First-principles data

AlBP2 [R3m], at 4.5 GPa
functional: optB88-vdW
volume: 15.9 Å³ per atom

chromium diarsenide [C2/m], ε_[001] = +1.5%, uniaxial
functional: HSEsol
volume: 14.4 Å³ per atom

TlAgTe [Pnma]
functional: mTASK
calculated band gap: 1.37 eV

ordered Hf$_{1.5}$Zr$_{0.5}$CN [P-6m2]
functional: vdW-DF-cx
volume: 12.0 Å³ per atom

AlAgTaTi [Pmmm]
functional: r2SCAN
volume: 16.6 Å³ per atom

Ga2AlN3 [Imm2], +2% biaxial strain in the (001) plane
functional: HSE06
calculated smallest direct gap: 3.603 eV
measured: Ga2AlN3 (alloy, P63mc): band gap = 4.09 eV (film, photoluminescence peak)

CuPdScGe$_{2}$ [I-4m2], -1.2% isotropic strain within the (001) plane
functional: SevenNet-l3i5 (machine-learned potential)
energy relative to the unstrained cell: 1.770 meV/atom
mean in-plane stress, positive in tension: -1.452 GPa

Sn$_{3}$As$_{2}$Se$_{6}$ [P-3]
functional: PET-OMat-S (machine-learned potential)
volume: 29.0 Å³ per atom